Computed values

G0W0@r²SCAN (with r²SCAN's spin-orbit coupling added) predicts that Cd2Si2SbP3 [C2] has a theoretical lowest direct energy gap at the G0W0 level including spin–orbit interaction of 1.53 eV and a theoretical direct QP gap minus fundamental QP gap (G_0W_0, SOC included) of 0.00 eV.
r2SCAN predicts that Zr2FeCo3(01-12) [R-3m, No. 166] has a surface energy σ of 2.35 J/m².
G0W0@r²SCAN, with r²SCAN's spin-orbit correction predicts that 2H-molybdenum disulfide (light: 405, lifetime: 1, gap: G0W0, bands: semilocal) has a theoretical bandgap of the PV cell absorber of 1.40 eV.
HSE06 predicts that Sr4Ti3Nb2O15 [R-3m] has a magnetization M of 0.00 μB/atom.
r²SCAN+rVV10 gives ZnInPSe [R3m] a K0 of 68 GPa.
PBEsol predicts that Ta4AlC3 [P63/mmc, No. 194] has a crystal density of 12.95 g/cm3, an energy above the convex hull of competing phases of 0 meV atom⁻¹ and a N(EF) of 0.34 per eV per atom. When it is measured, the density is 13.4 g/cm³ (β, theoretical density from lattice parameters).
r2SCAN predicts that Hf4GaN2(130) [Cmcm, No. 63] has a workfunction of 3.75 eV.
r2SCAN predicts that the (110) surface of Ti4Zn2O [Fd-3m] has a surface energy σ of 1.97 J/m².
r2SCAN gives Y2NpS3 [I4/mmm, No. 139] a ΔEf of -2.20 eV per atom.
r²SCAN+U gives Ni7O8 [Fm-3m, No. 225] a magnetization M of 0.00 μB/atom.
r2SCAN predicts that RbSrI3 [Cmcm, No. 63] has a ΔEf of -1.89 eV per atom.
r²SCAN+U predicts that mullite-type Bi2Fe4O9 has an average volume per atom of 13.7 Å3/atom. When it is measured, the volume is 13.43 Å³/atom (diffraction).
r2SCAN gives As16S17 [P1] a magnetization M of 0.00 μB/atom.
r2SCAN gives Ti4AgC3 [P63/mmc, No. 194] an elastic shear modulus of 88 GPa and a Young's modulus of elasticity of 224 GPa.
r2SCAN gives KPtBi2 [R3m] an average volume per atom of 31.4 Å3/atom.
r2SCAN gives Cr2Th3N6 [I4/mmm, No. 139] an average volume per atom of 13.2 Å3/atom.
HSE06 predicts that MgZn2Te3 [Cc, No. 9] has an average volume per atom of 30.6 Å3/atom.
r²SCAN+rVV10 gives RbK2Au3Sb2 [R-3m, No. 166] an average volume per atom of 30.1 Å3/atom.
r2SCAN predicts that Nd2Al3Si [P6/mmm] has a ΔEf of -0.63 eV per atom.
r2SCAN gives pentlandite nonacobalt octasulfide a ΔEf of -0.43 eV per atom. As measured, it has a formation enthalpy of -192 kcal/mol (298 K).
r2SCAN gives Hf3InN [Cmcm] a magnetization M of 0.00 μB/atom.
DD-RSH-CAM with spin-orbit coupling gives BaIn2P2 [P21/m, No. 11] a theoretical difference between the lowest direct and fundamental band gaps (E_dir − Eg) in DD-RSH-CAM of 0.01 eV.
r2SCAN predicts that orthorhombic triiron boride(210) [Pnma, No. 62] has a workfunction of 3.74 eV.
r2SCAN predicts that Ca2Zn3Sn6 [Cmcm] has a ΔEf of -0.29 eV per atom.
r2SCAN predicts that the (11-22) surface of Sr3CrN3 [P63/m] (no spin) has a workfunction of 2.33 eV.
r2SCAN predicts that the (211) surface of ye'elimite (calcium sulfoaluminate) [I-43m, No. 217] has a surface energy σ of 1.26 J/m².
r2SCAN predicts that Hf5Ge3 [P63/mcm, No. 193] has a theoretical bandgap of 0.00 eV. Experimentally, Hf5Ge3 (P63/mcm) has a band gap of 0 eV (metallic, no gap).
PBEsol predicts that Ni2SbTe [P-6m2] has an average volume per atom of 17.3 Å3/atom.
derived from r²SCAN and from diffusion Monte Carlo on cohesion (with LDA's fixed nodes) gives B8O [Cm] a cohesive energy per unit volume from diffusion Monte Carlo of 0.846 eV/Å³.
r²SCAN+rVV10 gives KCaSiO3(OH) [P21] an average volume per atom of 12.5 Å3/atom.
r2SCAN gives GeSiS4 [I-4, No. 82] a K0 of 27 GPa.
r2SCAN gives Y2SeS(02-21) [R3m, No. 160] a surface energy σ of 1.10 J/m².